First-principles data

According to LDA, HfZrNi4 intermetallic (F-43m, cubic) (remark: doubtful: it includes the strain energy of another functional's geometry) has a formation energy of -0.5 eV atom⁻¹.
According to r2SCAN, the iridium nickel germanide IrNiGe4 (P4/mmm, tetragonal) has a formation energy of -0.2 eV atom⁻¹.
At the MACE-MPA-0 (machine-learned potential) level, GeS2 (P63/mmc) (remark: doubtful: it includes the strain energy of another functional's geometry) shows a formation energy of 0.2 eV atom⁻¹. Experimentally, GeS2 (P21/c) has a formation enthalpy of -125 kJ/mol (at 298 K, by fluorine bomb calorimetry).
According to r2SCAN, CaPdZnGa intermetallic (R3m, rhombohedral) has a formation energy of -0.6 eV atom⁻¹.
According to SCAN, ZrTiPd intermetallic (P4/nmm, tetragonal) (remark: doubtful: it includes the strain energy of another functional's geometry) has a formation energy of -0.5 eV atom⁻¹.
According to PBEsol, the barium calcium rhodium germanide BaCaRh2Ge2 (P4mm, tetragonal) has a formation energy of -0.7 eV atom⁻¹.
According to r2SCAN, the sodium magnesium chloride Na2MgCl4 (Cmmm, orthorhombic) has a formation energy of -2.1 eV atom⁻¹.
At the PBEsol level, AlCuInLiS4 (I-4, tetragonal) shows a formation energy of -0.9 eV atom⁻¹.
At the PBEsol level, the barium strontium scandium telluride BaSrSc2Te6 (Cm, monoclinic) shows a formation energy of -1.2 eV atom⁻¹.
According to PBEsol+D3(BJ), PbCd5Te3S3 (P1) has a formation energy of -0.4 eV atom⁻¹.
At the r2SCAN level, BrCl5Cs2Sn (I4mm, tetragonal) shows a formation energy of -1.8 eV atom⁻¹.
At the PBEsol+SOC level, CaAg5 intermetallic (P6/mmm, hexagonal) shows a formation energy of -0.2 eV atom⁻¹.
According to LDA, H6Hf2SnTe3 (Cm, monoclinic) (remark: doubtful: it includes the strain energy of another functional's geometry) has a formation energy of -0.3 eV atom⁻¹.
At the PBEsol level, HfTiTa4 (F-43m) shows a formation energy of 0.2 eV atom⁻¹.
At the rVV10 level, AsP7 (P1, triclinic) shows a formation energy of 0.0 eV atom⁻¹.
According to LDA, AlB2LuO6 (R-3, rhombohedral) (remark: doubtful: it includes the strain energy of another functional's geometry) has a formation energy of -3.2 eV atom⁻¹.